Simulation summary

## Ti2MnPt2CuIn2 (#115)
PBEsol results
volume: 15 Å³ per atom

## Pb4CdSe5 (#166)
PET-MAD-S 1.6 (machine-learned potential) results
elastic constant C44: 28.09 GPa
Poisson's ratio (Hill average): 0.328
longitudinal speed of sound in a polycrystal: 3.129 km/s
transverse speed of sound in a polycrystal: 1.583 km/s
elastic Debye temperature: 173.8 K

## Nb4GaC2As (#187), at 3 GPa
PBEsol results
density of states within about 0.2 eV of the Fermi level: 0.344 states/eV per atom

## KTl3I4 (#65)
LDA results
volume: 39 Å³ per atom

## RbScHf2O6 (#123), on the lattice of RbAlHf2O6
PBEsol results
mean distance to the nearest neighbour: 2.098 Å
mean distance from the Sc site to its 4 nearest neighbours: 1.985 Å

## Ti2NiCd5 (I4/mmm)
r2SCAN-L results
computed band gap: 0.0 eV

## Hf3Ru4Zn (R-3m)
PET-OMat-S (machine-learned potential) results
lowest optical phonon at the zone centre (negative if imaginary): 93.62 cm⁻¹

## C2H2N4O12 (#14), -2.4% biaxial strain in the (010) plane
r2SCAN+D3(BJ) results
computed smallest direct gap: 4.467 eV

## Ga4P3F3 (#8)
PBEsol results
volume: 17 Å³ per atom

## MgMnCo2 (#166)
PET-OMat-S (machine-learned potential) results
volume: 12 Å³ per atom

## Zr8Au4Zn3Hg (#71)
r2SCAN results
energy of formation: -0.4 eV per atom

## BaSe (barium selenide) (#194)
r2SCANh results
volume: 36 Å³ per atom
measured: BaSe (Fm-3m): volume 35.94 Å³/atom (diffraction)